Simulation summary

DFT (r2SCAN) predicts that tetragonal GdMnSi (P4/nmm, No. 129) (+1% biaxial strain in the (100) plane) has a magnetic moment per atom of 3.22 μ_B/atom. In experiments on unstrained GdMnSi (P4/nmm), the saturation moment per atom is 1.667 μB (magnetisation). hybrid DFT (HSE06) gives tetragonal SrFe2Se4 (I4/m, No. 87) (+0.8% biaxial strain in the (001) plane) a magnetic moment per atom of 0.86 μ_B/atom. DFT (r2SCAN) gives rhombohedral SrOsF6 (R-3, No. 148) (on the lattice of BaOsF6) a magnetic moment per atom of 0.25 μ_B/atom. optB88-vdW predicts that tetragonal MnFePd2Ni4 (P4/mmm, No. 123) (+1% biaxial strain in the (001) plane) has a magnetic moment per atom of 1.20 μ_B/atom.